Crystal & Symmetry & Case & expt. & Theory & Calculated energy gap [eV] \\
\hline
trigonal GaBP$_{2}$ & P3m1, trigonal & - & - & HSE06@PBE & 1.02 \\
tetragonal InGa$_{2}$N$_{3}$ & I-4m2, tetragonal & - & - & mBJ & 1.78 \\
cubic dicalcium silicide & - & - & Ca2Si (Pnma): band gap = 0.9 eV (298 K, from conductivity slope or optical absorption edge, not stated which) & PBEsol+SOC & 0.47 \\
tetragonal Ti$_{2}$In & I4/mmm, tetragonal & with the lattice vectors of Ti$_{2}$Cd & - & PBEsol & 0.00 \\
B2 PdCu & Pm-3m & -1% uniaxial strain along [110] & unstrained PdCu (Pm-3m): band gap = 0 eV (metallic, no gap) & PBEsol & 0.00 \\
cubic boron phosphide & - & under 6 GPa & BP (F-43m) at ambient pressure: band gap = 2.1 eV (indirect) & HSE06 & 2.03 \\
zinc-blende mercuric selenide & - & under 4 GPa & HgSe (F-43m) at ambient pressure: band gap = 0.0 eV (zero-gap material) & WC & 0.00 \\
rock-salt barium selenide & Fm-3m, cubic & - & band gap = 3.6 eV & PBE0@PBE & 3.43 \\
half-Heusler MgNiSb & - & - & - & PBEsol & 0.00 \\
CrB-type nickel monoboride & - & - & band gap = 0 eV (metallic, no gap) & LDA (VWN) & 0.00 \\
smithsonite (ZnCO3) & R-3c & - & - & HSE06@PBE & 5.84 \\
α-B & R-3m & - & B (β-rhombohedral, R-3m): band gap = 1.5 eV (approximate) & mBJ & 1.62 \\
cubic ScBr$_{3}$ (scandium tribromide) & Pm-3m, cubic & - & ScBr3 (R-3): optical gap = 3.5 eV (p to d band edge, approximate, optical absorption) & MS2 & 2.38 \\
half-Heusler HfPtGe & - & biaxial ε$_{∥}$ = +2%, (110) plane & - & PBE & 0.90 \\
galena (lead(II) sulfide) & Fm-3m, cubic & under biaxial strain of +3% in the (111) plane, other dimensions fixed & unstrained PbS (Fm-3m): band gap = 0.4 eV (bulk) & mBJ & 1.20 \\
NaCl-type sodium bromide & - & under 2 GPa & NaBr (Fm-3m) at ambient pressure: band gap = 7.1 eV & GW (G0W0 from PBE) & 6.89 \\
A-lanthana & - & uniaxially strained by -0.5% along [11-20] & unstrained La2O3 (P-3m1): band gap = 5.5 eV & HSE06@PBE & 5.72 \\
zinc-blende cadmium sulphide & F-43m, cubic & under 2 GPa & CdS (sphalerite, F-43m) at ambient pressure: band gap = 2.4 eV & PBE & 1.23 \\
tetragonal GaAl$_{2}$N$_{3}$ & I-4m2, tetragonal & - & GaAl2N3 (alloy, P63mc): band gap = 4.87 eV (film, optical transmittance and reflectance) & SCAN & 3.70 \\
trigonal ScYAlN$_{3}$ & P3m1, trigonal & - & - & r2SCAN & 0.73 \\
alpha-alane (AlH$_{3}$) & - & under 15 GPa & AlH3 (R-3c) at ambient pressure: optical gap = 3.72 eV (powder, UV-vis diffuse reflectance absorption edge) & GW (G0W0 from PBE) & 4.59 \\
cubic SrS (strontium sulphide) & Fm-3m, cubic & with the lattice vectors of BaS & unstrained SrS (Fm-3m): band gap = 4.1 eV & revTPSS & 2.82 \\
Ba2AsCl & R-3m & on the lattice of Ba2PCl & - & r2SCAN & 1.29 \\
tetragonal ordered AlAs$_{0.5}$Sb$_{0.5}$ & P-4m2, tetragonal & biaxial ε$_{∥}$ = +1.5%, (001) plane & - & PBEsol & 0.61 \\